compound  symmetry  case  functional  volume per atom [Å³/atom]  measured
Sc6GaTe2  P-62m  -  DFT-r2SCAN  22.5  -
Ga4AsP3  P-43m  -  PBE+D3(BJ)  21.0  -
Y3Si6N11  P4bm  at 3 GPa  PET-OMAD-S (machine-learned potential)  11.6  -
CoNiGeSi  Pmm2  -3% biaxial strain in the (100) plane  DFT-r2SCAN  11.8  -
alpha-hafnium  -  -  RPBE  23.2  volume 22.38 Å³/atom (diffraction)
SiO2  I4/mmm  -  PET-OMat-S (machine-learned potential)  17.8  SiO2 (P3221): volume 12.56 Å³/atom (298 K, diffraction)
CuInI4  R-3m  -  PBE+D3(BJ)  31.6  -
hcp Al  P63/mmc  -  PET-OMat-S (machine-learned potential)  16.5  Al (Fm-3m): volume 16.41 Å³/atom (diffraction)
Li5NbO5  C2/m  -  SevenNet-l3i5 (machine-learned potential)  10.1  -
Sr3HfSnO7  I4mm  +1.5% biaxial strain in the (001) plane  DFT-PBEsol  14.6  -
Ag3Cd  P6_3/mmc  +2% uniaxial strain along [11-20]  DFT-PBEsol  17.4  -
TiSi5C6  P3m1  -  PET-OMat-S (machine-learned potential)  11.0  -
YSc2AlN4  Cccm  -  PET-OMAD-S+D3(BJ) (machine-learned potential)  11.1  -
Ga2PSb  R3m  -  DFT-PBEsol  24.2  -
GeSi3O8  C2  -  DFT-PBEsol  14.6  -
Be2TaScSi2  P-3m1  at 4 GPa  DFT-PBEsol  13.1  -
SnBi  I-4m2  +3.6% biaxial strain in the (100) plane  DFT-r2SCAN  31.6  -
EuZnSiSe4  Ama2  +0.5% biaxial strain in the (010) plane  DFT (LDA)  23.8  -
Ni3C  Pnma  +3.6% uniaxial strain along [001]  DFT-PBEsol  9.1  -
K3P  P63/mmc  -  PET-OMat-S (machine-learned potential)  36.3  -
Zr2Br5Cl3  P1  +1.2% biaxial strain in the (010) plane  DFT (LDA)  28.8  -
Sc8InGaAl2N12  P-1  -  DFT-r2SCAN  10.8  -
PrHfCo5  P63/mmc  -  DFT-PBE  14.8  -
Ga4TeSe2S  P3m1  -1.2% biaxial strain in the (0001) plane  DFT (LDA)  23.6  -
Ga2AlAs3  P3m1  +2.4% biaxial strain in the (0001) plane  DFT-PBE  24.6  -
Al2GaP3  Imm2  -  DFT-PBE  21.0  -
rock-salt ZrN  Fm-3m  at 2.5 GPa  DFT-PBEsol  11.7  ZrN (Fm-3m) at ambient pressure: volume 11.99 Å³/atom (diffraction)
Sb2S3  C2/m  +1.5% biaxial strain in the (001) plane  r2SCAN+D3(BJ)  25.8  unstrained Sb2S3 (Pnma): volume 24.36 Å³/atom (diffraction)
Cd2SeTe  P-4m2  -  PET-MAD-S 1.6+D3(BJ) (machine-learned potential)  31.4  -
Ni4Ti3Al  Im-3m  -  LAK  13.6  -
ZrTi3Si4  Pm  at 8 GPa  DFT (LDA)  14.3  -
CdHfSi2O7  C2  -  revPBE  12.7  -